Simulation summary

When Al_i in MoCa3O6 in R-3 is calculated with the study of a defect (r2SCAN, against HSE06's band edges), the mid-gap defect formation energy in the most favourable chemical-potential limit is -1.03 eV and the energy to form the interstitial from its elemental reservoir at a mid-gap Fermi level is -4.58 eV.
We ran r2SCAN+rVV10 on strontium zinc oxide in Pnma and found that its ΔEf is -2.38 eV atom⁻¹.
When pyrite-type palladium diselenide is calculated with r2SCAN+rVV10, the cell volume per atom is 19.9 A^3/atom. When PdSe2 (Pbca) is measured, the volume is 21.20 Å³/atom (diffraction).
When HgRb6Se4 in P63mc is calculated with r2SCAN+rVV10, the theoretical density is 4.23 g cm⁻³, the signed distance to the hull of all other phases (positive above) is -34 meV/atom and the cohesive energy per atom is 2.68 eV atom⁻¹. Experimentally, it has a density of 4.19 g/cm³ (hexagonal, directly measured density).
When VSr11Ba24O36 in P1 is calculated with r²SCAN, the theoretical density is 5.71 g cm⁻³, the signed distance to the hull of all other phases (positive above) is 49 meV/atom and the cohesive energy per atom is 5.21 eV atom⁻¹.
When vanadium at the Y position in cubic pyrochlore yttrium pyrogermanate is calculated with the study of a defect (r2SCAN, against HSE06's band edges), the mid-gap defect formation energy in the most favourable chemical-potential limit is 0.74 eV.
We ran HSE06 on In2CuNaS4 in I-4 and found that its ΔEf is -0.79 eV atom⁻¹.
We ran a hydrogen-like model (on r2SCAN+rVV10's band mass) on Cl_i in ordered Sn0.5Ge0.5Te in Pm (remark: a hydrogen-like estimate) and found that its acceptor level above the VBM is 0.00 eV and its energy separation between the deepest defect level and the nearest band edge is 0.00 eV.
When ordered LaI0.5Cl2.5 in Cm is calculated with r2SCAN+rVV10, the theoretical density is 3.39 g cm⁻³, the signed distance to the hull of all other phases (positive above) is 154 meV/atom and the cohesive energy per atom is 4.57 eV atom⁻¹.
When the (10-10) facet of ReSc6Sb2 in P-62m is calculated with r2SCAN+rVV10, the WF is 3.25 eV.
When a neutral S vacancy in As2Te2S in R-3m (S-rich) is calculated with r2SCAN+rVV10, the ΔEf is 1.85 eV.
We ran r²SCAN on the (010) surface of wolframite InTaO4 in P2/c and found that its EA (semi-local DFT) is 3.01 eV and its ionisation energy I at the semilocal level is 7.26 eV.
When Hg2Rb3Cl2F5 in I4/mmm is calculated with the study of doping limits (r2SCAN, against HSE06's band edges), the depth of the n-type pinning level below the bottom of the conduction band is 0.63 eV.
We ran r²SCAN on VCr2O6 in P42/mnm and found that its elongation ratio of the Wulff shape is 1.55, its equilibrium crystal shape (ECS) flatness is 1, its Wulff area fraction of the main facet family is 53 %, its average surface energy γ_avg of the Wulff particle is 0.968 J/m2, its formation energy of a 5 nm nanoparticle is -2.284 eV atom⁻¹ and its ECS sphericity is 0.91.
We ran G0W0 with spin-orbit coupling on Sr2SiS4 in P21/m and found that its calculated bandgap is 4.88 eV. In the lab, it shows an optical gap of 4.35 eV (roughly, the onset of absorption, at an unstated temperature, by diffuse reflectance, on a powder).
We ran r²SCAN on Sb3AsS6 in Pmc21 and found that its high-frequency dielectric constant ε∞ (r2SCAN) is 11.48.
When the (001) surface of Tc3Mn4Ga2 in P-1 is calculated with r²SCAN (remark: perhaps lowered by a distortion), the surface energy γ is 2.20 J/m2.
We ran r2SCAN+U on lithium nickel silicate in Pmn21 and found that its cell volume per atom is 10.0 A^3/atom.
We ran r²SCAN on Ti3Sc5N8 in R-3m and found that its calculated bandgap is 0.00 eV.
We ran r²SCAN on the (11-1) facet of alpha-strontium metasilicate and found that its surface energy γ is 0.84 J/m2.
We ran r²SCAN on the (112) facet of GaZn2Ag8 in C2/m and found that its WF is 4.56 eV.
When Sc2AlC in P63/mmc (no spin) is calculated with r²SCAN, the ΔEf is -0.52 eV atom⁻¹.
We ran r²SCAN on zinc hexafluorogermanate in Fm-3m and found that its theoretical density is 3.80 g cm⁻³, its signed distance to the hull of all other phases (positive above) is 28 meV/atom and its cohesive energy per atom is 3.95 eV atom⁻¹.
When In7Ir2Y in I4/mmm is calculated with r2SCAN+rVV10, the ΔEf is -0.40 eV atom⁻¹.